DFT results

Formula & Space group & System & Method & Remark & Result & observed \\
\hline
scheelite-type O$_4$SiZr & - & (001)-oriented surface, 7.8 Å slab & MACE-MPA-0 (machine-learned potential) & - & surface energy 0.8 J/m2 & - \\
O$_6$SnSr$_2$Ti & P4/mmm & - & r²SCAN & doubtful & electron effective mass 1.92 m_e & - \\
InN$_2$Sc & Pmmn & (010)-oriented surface, 6.9 Å slab & PBE & - & surface energy 1.0 J/m2 & - \\
InN$_4$Sc$_2$Y & P4mm & - & RPBE & - & computed widest gap near the Fermi level 0.414 eV; computed gap between filled and empty levels 0.414 eV & - \\
KHF2 & I4/mcm & - & LDA & - & computed band gap 7.2 eV & - \\
Ge4Se3Te & Cmc21 & sheet, 1 layer & rev-vdW-DF2 & - & ionization potential 4.6 eV & - \\
4H-SiC & P63mc & Bi substituting for Si (site 2 of 2), 1 in 16 & r2SCAN+D4 & - & computed widest gap near the Fermi level 1.609 eV; computed gap between filled and empty levels 0.000 eV & undoped SiC (4H, P63mc): band gap = 3.2 eV (298 K) \\
CdSeTeZn & P3m1 & - & PBE & - & computed smallest direct gap 0.797 eV & - \\
anatase O$_2$Ti & - & - & optB88-vdW & - & volume 12 Å³/atom & volume = 11.36 Å³/atom (diffraction) \\
Li$_3$Sb & Fm$\bar{3}$m & (110)-oriented surface, 13.9 Å slab & PBE & - & mean distance to the nearest neighbour 2.746 Å; distance between the film's outermost nuclei 11.85 Å; shortest distance between two atoms 2.680 Å & - \\
Ag$_2$S$_4$SnZn & Pmn2$_1$ & point defect As$_{S}$ (site 1 of 3), 1 out of 16 & r2SCAN+rVV10 & - & net spin moment of the cell 1 μB; largest spin moment on one atom 0.226 μB & - \\
Ge$_3$Si$_4$Sn & P3m1 & point defect V$_{Si}$[0] (next to 4 Si), 32-atom simulation cell, with respect to the elemental phases & PET-OMat-S (machine-learned potential) & - & formation energy 3.2 eV & - \\